SnGeTe2 in R-3m (+1.6% biaxial strain parallel to (0001), zero out-of-plane strain) was studied in r2SCAN, where its average nearest-neighbor distance equals 3.085 Å, its shortest bond length from Ge to its first coordination sphere equals 3.051 Å and its longest Ge bond length in the first coordination shell equals 3.051 Å.
Al3NbC4 in Cmmm was studied in PET-OMat-S (machine-learned potential), where its isotropic shear modulus μ (Hill approximation) equals 110.8 GPa, its polycrystalline Young's modulus (Hill) equals 282.8 GPa, its Hill-averaged Poisson ratio equals 0.277, its polycrystalline longitudinal elastic wave velocity vl equals 8.930 km s⁻¹, its aggregate shear-wave velocity VS equals 4.963 km s⁻¹ and its Debye characteristic temperature from elastic data equals 757.8 K.
rutile GeO2 (uniaxial [001] strain of +1%) was studied in PET-OMat-S+D3(BJ) (machine-learned potential), where its strain energy Es equals 1.184 meV/atom and its σ (uniaxial, tension positive) equals 3.873 GPa.
ZrO2 in P42/nmc (-2% biaxial strain in the (110) plane) was studied in PBEsol, where its out-of-plane strain ε⊥ for the (110) orientation equals 0.826 %.
NiSi2 in Fm-3m (-0.8% biaxial strain in the (110) plane) was studied in PBE, where its average volume per atom equals 13.3 Å³/atom. Experimentally, unstrained NiSi2 (Fm-3m) has a volume of 13.17 Å³/atom (diffraction).
Within MACE-MPA-0 (machine-learned potential), PdPtGe2 in Pmn2_1 is found to have a bulk modulus of 129 GPa.
Within LDA, rock-salt CrC is found to have a density of electronic states g(E) within roughly 0.2 eV on either side of the Fermi level of 1.012 states/eV per atom and a Fermi velocity averaged over the Fermi surface of 3.294 10⁵ m/s.
Within PET-OMAD-S (machine-learned potential), CdSbInS4 in I-4 is found to have an average volume per atom of 26.4 Å³/atom.
Ti2HfO5 in Cm (+2.4% biaxial strain in the (001) plane) was studied in MACE-MPA-0 (machine-learned potential), where its average volume per atom equals 12.6 Å³/atom.
GaSbCl3I3 in P3 was studied in PBE+D3(BJ), where its calculated band gap equals 1.71 eV.
Sc7InN8 in C2/m (+1% biaxial strain in the (010) plane) was studied in r2SCAN+D3(BJ)-ATM, where its reciprocal of the direction-averaged inverse hole effective mass equals 0.414 mₑ, its strain energy Es equals 3.401 meV/atom and its direction-averaged in-plane stress σip (positive for tension) equals 4.691 GPa.
Zr2N2S in P63/mmc (+1.5% uniaxial strain along [1-100]) was studied in r2SCAN, where its static dielectric constant equals 21.8.